We ran PET-OMat-S (machine-learned potential) on CdHg4MgS6 in Cm and found that its volume is 26.2 Å³ per atom.

We ran GGA-PBEsol on C5Si2TiW2 in P3m1 and found that its volume is 11.8 Å³ per atom.

When Cd2SnPbPAs3 in P1 (+1% biaxial strain in the (001) plane) is calculated with r²SCAN, the volume is 28.7 Å³ per atom.

When Mo3W5 in P4/mmm is calculated with MS-B86bl, the volume is 15.7 Å³ per atom.

We ran OFR2 on Co2Si2Y in I4/mmm (at a pressure of 10 GPa) and found that its volume is 13.5 Å³ per atom.

We ran HSE on Cu7Rh in Fm-3m ((001) biaxial strain, ε = -2%) and found that its volume is 12.1 Å³ per atom.

When 1T-platinum disulfide ((10-10) biaxial strain, ε = +2%) is calculated with HSE06+D3, the volume is 19.0 Å³ per atom. When unstrained PtS2 (P-3m1) is measured, the volume is 18.26 Å³/atom (diffraction).

When Ag2MgS4Sn in I-42m is calculated with GGA-PBEsol, the volume is 23.2 Å³ per atom.